Calculated properties

Within r2SCAN, Bi2O2Se (I4/mmm, No. 139) is found to have a calculated smallest direct gap of 1.777 eV.
Within HSE06@PBE, Sn2GeSi3N8 (Pm, No. 6) is found to have a calculated smallest direct gap of 3.186 eV.
Within HSE06@PBE, GaAl2BP4 (Cm, No. 8) is found to have a calculated smallest direct gap of 1.477 eV.
In5Cl9 (R-3c, No. 167) (biaxial ε∥ = +2.4%, (0001) plane) was studied in HSE06, where its calculated smallest direct gap equals 3.739 eV.
Within HSE06, InGaPSb (R3m) (on the lattice of InGaAsSb) is found to have a calculated smallest direct gap of 0.433 eV.
Sb2SSeI2 (P21/m) was studied in PBE+D3(BJ), where its calculated smallest direct gap equals 1.391 eV.
Within LDA, HfGeO4 (Pmmn, No. 59) is found to have a calculated smallest direct gap of 1.640 eV.
TiZrSi2O8 (I-4m2, No. 119) was studied in r2SCAN, where its calculated smallest direct gap equals 3.114 eV.
Si3GeSn2 (Imm2, No. 44) was studied in LAK (remark: doubtful: the gap is so narrow that the bands may be crossed or inverted), where its calculated smallest direct gap equals 0.111 eV.
In the lab, unstrained BaCu2SnSe4 (Ama2) shows a band gap of 1.72 eV (powder). Within HSEsol, BaCu2SnSe4 (Ama2) (-1% biaxial strain in the (001) plane) is found to have a calculated smallest direct gap of 1.362 eV.
Within HSE03, CsCu2I3 (Cmcm) is found to have a calculated smallest direct gap of 3.354 eV.
Within r2SCAN0, TiWO5 (Pm) is found to have a calculated smallest direct gap of 3.534 eV.
BaSrCa2Ti4O12 (I4/mmm, No. 139) (biaxial ε∥ = +1%, (001) plane) was studied in PBE, where its calculated smallest direct gap equals 1.859 eV.
Within PBE0@PBE, berlinite (AlPO4) (P3121, No. 152) (biaxial ε∥ = -1.6%, (11-20) plane) is found to have a calculated smallest direct gap of 8.675 eV.
ScGe2NbO8 (I-4, No. 82) (+1% uniaxial deformation along [001]) was studied in PBE, where its calculated smallest direct gap equals 2.980 eV.
In experiments on GaAlO3 (alloy, R-3c), the band gap is 6.45 eV (film, XPS energy-loss onset). Within PBE, GaAlO3 (R32, No. 155) is found to have a calculated smallest direct gap of 3.903 eV.
Experiment gives WMoS4 (alloy, P63/mmc) at ambient pressure a smallest direct gap of 1.92 eV (80 K, reflectance). WMoS4 (P-6m2, No. 187) (at 0.5 gigapascals) was studied in rev-vdW-DF2, where its calculated smallest direct gap equals 1.533 eV.
KNbWO6 (Imma, No. 74) was studied in HSE06@PBE, where its calculated smallest direct gap equals 4.671 eV.
Experiment gives SnS (Pnma) a smallest direct gap of 1.3 eV (alpha-SnS, orthorhombic Pnma, single crystal, 300 K, spectroscopic ellipsometry). Within GW (G0W0 from PBE), alpha-SnS is found to have a calculated smallest direct gap of 1.408 eV.
InGaScAlO6 (Cm, No. 8) was studied in PBEsol, where its calculated smallest direct gap equals 2.619 eV.
Within r2SCAN, TaVO5 (Pmm2, No. 25) is found to have a calculated smallest direct gap of 1.564 eV.
Measurements on WSSe (alloy, P63/mmc) find an optical gap of 1.77 eV (1 layer, micro-photoluminescence peak). Within GFN1-xTB (tight binding), WSSe (Pm, No. 6) (biaxial ε∥ = -2.4%, (001) plane) is found to have a calculated smallest direct gap of 1.392 eV.
In experiments on unstrained Si3N4 (γ, spinel, Fd-3m), the band gap is 5.05 eV. willemite-II Si3N4 (I-43d) (-1.5% biaxial strain in the (001) plane, other dimensions held) was studied in PBEsol, where its calculated smallest direct gap equals 4.207 eV.
InGa3Al2N6 (Cm, No. 8) (biaxial ε∥ = +1%, (001) plane) was studied in HSE06@PBE, where its calculated smallest direct gap equals 2.819 eV.